Q: What does HSE06 give for KBaV₂O₆ (space group Fm3̄m, #225) (remark: without LO-TO splitting)?
A: The ω_max(Γ) is 730 1/cm.

Q: What does EAM (force field) give for W₄Cu (space group I4/mmm, #139) (remark: doubtful: it relaxed to a cell whose proportions differ from the given one's by over 8%)?
A: The bulk modulus K is 262 GPa.

Task: estimate the revTPSS result for Tl₂Au₂Se₃S (space group Amm2, #38).
Answer: calculated band gap 0.00 eV

Task: estimate the r2SCAN+rVV10 result for Nb5VMo2 (space group C2) (-4.5% uniaxial strain along [100]).
Answer: cell volume per atom 16.5 Å³/atom

Q: What does r2SCAN+rVV10 give for 2H-WS2 (space group P63/mmc) (+2.25% uniaxial strain along [11-20], other dimensions held)?
A: The calculated Eg^dir is 1.756 eV.
In the lab, WS2 (P63/mmc) shows a smallest direct gap of 1.97 eV (roughly, as the A exciton's energy, at an unstated temperature, by spectroscopic ellipsometry, on exfoliated multilayer flakes).

Q: What does vdW-DF3-opt2 give for niobium monoarsenide (space group I4₁md, #109) (+2% biaxial strain in the (110) plane)?
A: The calculated band gap is 0.00 eV.
As measured, unstrained NbAs (I41md) has a band gap of 0 eV (metallic, no gap).

Task: estimate the PBEsol result for low-pressure magnesium boronitride (-0.8% biaxial strain in the (10-10) plane).
Answer: calculated Eg^dir 1.211 eV

Q: What does revTPSS give for Mn2RuC6As6 (space group P-31m)?
A: The total magnetic moment per atom is 0.67 μB per atom.

Task: estimate the BEEF-vdW result for CsMgAs (space group P4/nmm).
Answer: lowest optical-branch frequency at the BZ center (negative for an imaginary mode) 53.73 1/cm

Task: estimate the PET-OMAD-S (machine-learned potential) result for Zr2N (space group R-3m).
Answer: cell volume per atom 15.9 Å³/atom

Q: What does PBEsol give for LaYS2 (space group R-3m)?
A: The density of electronic states g(E) within roughly 0.2 eV on either side of the Fermi level is 0.500 states/eV per atom, the ⟨vF⟩ is 6.492 10⁵ m/s, the free-carrier plasma energy averaged over all directions is 5.874 eV, the Drude ħω_p (ab-plane component) is 5.744 eV, the bare c-axis plasma frequency ωp,c is 6.127 eV and the mean ρ0 × λ over crystal directions is 11.61 10⁻¹⁶ Ω m².

Task: estimate the PBEsol result for Pb₄SnTe₅ (space group R3̄m, #166).
Answer: calculated Eg^dir 0.472 eV
In experiments on Pb0.8Sn0.2Te (alloy, Fm-3m), the band gap is 0.21 eV (300 K, p-type, electrolyte contact, near-surface region, capacitance-voltage extrapolation).

Q: What does PBEsol give for NaCuC₂ (space group P4/mmm, #123)?
A: The bulk modulus K is 46 GPa.

Q: What does PBEsol give for lead indium tantalate (space group P4/mmm, #123)?
A: The cell volume per atom is 13.7 Å³/atom.

Q: What does LDA give for LaTeO₃F (space group P1̄, #2) (+1% uniaxial strain along [100])?
A: The calculated Eg^dir is 3.744 eV.

Q: What does evGW0@r2SCAN give for ZrSnO₄ (space group Cmmm, #65)?
A: The calculated band gap is 4.21 eV.

Q: What does WC give for Ga₄PAs₂Sb (space group P4̄m2, #115)?
A: The formation energy per atom is -0.26 eV atom⁻¹.

Q: What does r2SCAN+SOC give for Fr₃CsBr₄F₄ (space group Amm2, #38) (remark: doubtful: it includes the strain energy of another functional's geometry)?
A: The formation energy per atom is -1.99 eV atom⁻¹.

Q: What does r2SCAN give for Rb4AuBr3 (space group Cmmm) (remark: without LO-TO splitting)?
A: The ω_max(Γ) is 92 1/cm.

Task: estimate the HSE06 result for Sc₂InYN₄ (space group R3m, #160).
Answer: calculated Eg^dir 2.632 eV

Task: estimate the PBEsol result for Ti₄Si₃Pt (space group Cmmm, #65) (remark: doubtful: it relaxed to a cell whose proportions differ from the given one's by over 8%).
Answer: calculated band gap 0.00 eV

Q: What does vdW-DF-cx give for phi-AgIn₂?
A: The density of electronic states g(E) within roughly 0.2 eV on either side of the Fermi level is 0.395 states/eV per atom.

Q: What does PBEsol give for K₂SrIn (space group P4/mmm, #123)?
A: The density of electronic states g(E) within roughly 0.2 eV on either side of the Fermi level is 1.147 states/eV per atom, the free-carrier plasma energy averaged over all directions is 3.887 eV, the Drude ħω_p (ab-plane component) is 4.032 eV, the bare c-axis plasma frequency ωp,c is 3.577 eV, the mean ρ0 × λ over crystal directions is 18.98 10⁻¹⁶ Ω m² and the ρλ figure of merit for basal-plane transport is 17.67 10⁻¹⁶ Ω m².

Task: estimate the HSE12s result for Nb3Ru6InGa2 (space group Immm).
Answer: cell volume per atom 14.8 Å³/atom